Calculated properties

## Hf3LiAl2 [P4/mmm]
PBEsol results
mean atomic volume: 18.5 Å³ per atom

## dicalcium stannate [Pbam]
PBEsol+D3(BJ) results
mean atomic volume: 12.6 Å³ per atom
measured: volume = 13.02 Å³/atom (diffraction)

## calcium platinum gallium oxide (Ca₂PtGaO₆) [R3̄], at 8 GPa
LDA results
mean atomic volume: 10.5 Å³ per atom

## intermetallic V₂MnRu₃ [P4/mmm]
PBEsol results
remark: not the ground state
mean atomic volume: 13.1 Å³ per atom

## intermetallic HfRhPdZn [I4̄m2]
PBEsol results
mean atomic volume: 15.2 Å³ per atom

## intermetallic CdY₂Ag [P4/mmm]
LDA results
mean atomic volume: 23.0 Å³ per atom

## In4SbAs3 [Pm-3m]
PET-OMAD-S (machine-learned potential) results
mean atomic volume: 23.9 Å³ per atom

## beryllium cadmium zinc selenide (Be₂CdZnSe₄) [R3m]
HSE06 results
mean atomic volume: 21.3 Å³ per atom

## Y₆InBiCO [F4̄3m]
PBEsol results
mean atomic volume: 22.0 Å³ per atom

## intermetallic Lu₂RhNi₃ [R3̄m]
r²SCAN+rVV10 results
mean atomic volume: 14.8 Å³ per atom

## Sr2Mn3As2O2 [I-4m2]
HISS results
mean atomic volume: 18.6 Å³ per atom

## cesium calcium magnesium arsenide (Cs₂CaMgAs₂) [P4̄m2]
HSE06 results
mean atomic volume: 34.2 Å³ per atom

## zinc tin diarsenide [R3m]
HSE06 results
mean atomic volume: 25.5 Å³ per atom
measured: ZnSnAs2 (I-42d): volume = 25.04 Å³/atom (diffraction)

## Au2ZnSiSe2S2 [C2]
r2SCAN results
remark: doubtful: this method may have relaxed the cell to another structure than the given one
mean atomic volume: 22.8 Å³ per atom

## lanthanum nickel zinc silicide (LaNiZnSi) [R3m]
PET-OMat-S (machine-learned potential) results
mean atomic volume: 19.2 Å³ per atom

## zirconium nitride (Zr₂N) [Pnnm]
HISS results
mean atomic volume: 15.9 Å³ per atom

## InGa3AsSb3 [Cm], at 6 GPa
PET-MAD-S 1.6 (machine-learned potential) results
mean atomic volume: 21.5 Å³ per atom

## Sc2RuMg [P4/mmm], at 1.5 GPa
AM05 results
mean atomic volume: 19.3 Å³ per atom

## Ga₂Se₃S₂ [Cm]
rVV10 results
mean atomic volume: 24.3 Å³ per atom

## magnesium calcium oxide (MgCaO₂) [R3̄m]
PET-MAD-S 1.6+D3(BJ) (machine-learned potential) results
mean atomic volume: 11.3 Å³ per atom

## Sr2NiCuSb2 [P-6m2]
MACE-MPA-0 (machine-learned potential) results
mean atomic volume: 26.0 Å³ per atom

## beta-cristobalite silicon dioxide [I4̄2d]
r2SCAN results
mean atomic volume: 15.0 Å³ per atom
measured: SiO2 (P3121): volume = 12.62 Å³/atom (diffraction)

## Ca₄Zn₂SbAsBi₂ [Cm]
PET-OMAD-S (machine-learned potential) results
mean atomic volume: 26.6 Å³ per atom

## SrRhCoAs2 [I-4m2]
SOGGA results
mean atomic volume: 18.2 Å³ per atom